First-principles data

We ran r2SCAN+rVV10 on trigonal Bi2Pb2Se5 (P-3m1) and found that its K_0 is 40 GPa.
When rhombohedral B2InO6Sc (R-3) is calculated with r²SCAN, the K_0 is 175 GPa.
We ran r²SCAN on NaNi5Ge3 (Cmcm) and found that its K_0 is 115 GPa.
When rhombohedral InSn6Te8 (R-3) is calculated with r2SCAN+rVV10, the K_0 is 25 GPa.
When monoclinic C4Nb4Sc (C2/m) is calculated with r²SCAN, the K_0 is 227 GPa.
We ran r2SCAN+rVV10 on orthorhombic Cd2MgSe3 (Imm2) and found that its K_0 is 53 GPa.
We ran GGA-PBEsol on orthorhombic Ca3Ge3Ni2 (Cmcm) and found that its K_0 is 66 GPa.
When tetragonal CaLa2NSn (P4/mmm) is calculated with r2SCAN+rVV10, the K_0 is 73 GPa.
We ran r²SCAN on rhombohedral CuO3V (R3c) and found that its K_0 is 155 GPa.
When KInTe2 (I4/mcm) is calculated with r²SCAN, the K_0 is 19 GPa.
When cubic GaRu16Si15 (Fm-3m) is calculated with r²SCAN, the K_0 is 277 GPa.
We ran r2SCAN+rVV10 on chalcopyrite CdGeAs2 (I-42d) and found that its K_0 is 64 GPa. Measurements on CdGeAs2 (I-42d) find a bulk modulus of 70 GPa.
When orthorhombic BiSbSe3 (Pnma) is calculated with r2SCAN+rVV10, the K_0 is 28 GPa.
We ran r²SCAN on MgZn2O3 (Cmc21) and found that its K_0 is 141 GPa.
When monoclinic La4O9Zn3 (P21/c) is calculated with GGA-PBEsol, the K_0 is 107 GPa.
We ran r2SCAN+rVV10 on orthorhombic CdCsLaTe3 (Cmcm) and found that its K_0 is 20 GPa.
When Cr2TiSe4 (C2/m) is calculated with r²SCAN, the K_0 is 73 GPa.
When tetragonal AuLaSc (P4/nmm) is calculated with r2SCAN+rVV10, the K_0 is 72 GPa.
We ran r²SCAN on Zr2TcAl (P4/mmm) and found that its K_0 is 141 GPa.
We ran r²SCAN on HP-bismuth oxide and found that its K_0 is 42 GPa. Experimentally, it has a bulk modulus of 32.8 GPa (equation of state from high-pressure diffraction).
We ran r2SCAN+U on monoclinic Na2MnSiO4 (sodium manganese silicate) (Pc) and found that its K_0 is 79 GPa.
We ran r2SCAN+rVV10 on BaCaGa4O8 (Imm2) and found that its K_0 is 96 GPa.
We ran r²SCAN on monoclinic Pb3V2O8 (lead orthovanadate) (P21/c) and found that its K_0 is 49 GPa.
We ran r2SCAN+rVV10 on trigonal AgTe2Y (P3m1) and found that its K_0 is 49 GPa.